Simulation summary

D023 ZrAl$_3$ [I4/mmm]; DFT (PBE); cell volume per atom 17.5 A^3/atom; vs experimental value: volume 17.26 Å³/atom (diffraction)